First-principles data

compound  space group  case  theory  calculated band gap [eV]  experimental value
Ga2S3  R-3c  -  CAM-B3LYP  3.94  Ga2S3 (monoclinic, Cc): band gap = 3.05 eV (single crystal, 300 K, thermoreflectance)
K2BaMo2O8  R-3m  -  r2SCAN  4.89  -
CaLa<sub>2</sub>GeO  P4/mmm  on the lattice of CaLa2SnO  HSE06  0.00  -
SrAgPdSi<sub>2</sub>  I-4m2  -  HSE06  0.00  -
Y<sub>2</sub>ScInN<sub>4</sub>  Cmmm  -  r2SCAN  1.27  -
ScHfAu4  P4/mmm  -  AM05  0.00  -
indium orthoniobate  C2/m  -  PBEsol  3.56  -
NaTlCdS<sub>2</sub>  C2/m  -  GW (G0W0@HSE06)  2.31  -
Ti2CSi  P63/mmc  +1% biaxial strain in the (0001) plane  LDA  0.00  -
pyrite-type silicon(IV) oxide  -  at 3 GPa  r2SCAN  5.52  SiO2 (amorphous, fused silica) at ambient pressure: band gap = 9.0 eV (298 K)
aluminum orthoniobate  I-4m2  -  PBEsol  1.77  -
Al3N2As  I-4m2  on the lattice of Al3N2P  LAK  0.00  -
Sc2SeS  R-3m  -  MS2  0.00  -
CaAlF<sub>6</sub>  Fm-3m  -0.75% uniaxial strain along [111]  HSE06  0.00  -
Ba<sub>2</sub>Pt<sub>2</sub>Zn  Immm  -  WC  0.00  -
Al<sub>2</sub>SeSH<sub>2</sub>  P1  -  DD-RSH-CAM  3.39  -
HgZn<sub>4</sub>S<sub>4</sub>Se  R3m  -  PBEsol  0.19  -
Y<sub>2</sub>ZnGeN<sub>4</sub>  I-4  -  B1WC  3.23  -
Mg<sub>2</sub>CdHgS<sub>2</sub>Se<sub>2</sub>  Pmm2  -  DD-r2SCANH+SOC  2.52  -
Ti<sub>2</sub>BP  P6<sub>3</sub>/mmc  -  HSE06  0.00  -
Cd<sub>2</sub>AgGaTe<sub>4</sub>  I-42m  on the lattice of Mg2AgGaTe4  HSE06  1.41  -
YSi2  Fddd  -  PBEsol  0.00  YSi2 (phase not stated): band gap = 0 eV (metallic, no gap)
CdHg<sub>4</sub>S<sub>2</sub>Se<sub>3</sub>  Imm2  -  r2SCAN  0.00  -
In3GaP3As  Cm  -2.4% biaxial strain in the (001) plane  r2SCAN+D4  0.76  -
Cu3AsO2Se2  C2  -  PBEsol  0.00  -
CdZnGe  Cmcm  -  LDA  0.00  -
CrB-type yttrium monosilicide  -  -4.5% uniaxial strain along [010], other dimensions held  PBEsol  0.00  unstrained YSi (Cmcm): band gap = 0 eV (metallic, no gap)
In<sub>2</sub>SeS  R3m  -  r2SCAN+rVV10  1.01  -
MgZnTe2  R3m  +1.5% biaxial strain in the (0001) plane, other dimensions held  LDA  1.02  -
Na<sub>2</sub>CuAg<sub>3</sub>Cl<sub>6</sub>  C2  -  r2SCAN  1.27  -
smithsonite (ZnCO3)  R-3c  -1% biaxial strain in the (11-20) plane  HSE06  5.82  -
TaCu  Pnma  -  PBEsol  0.00  -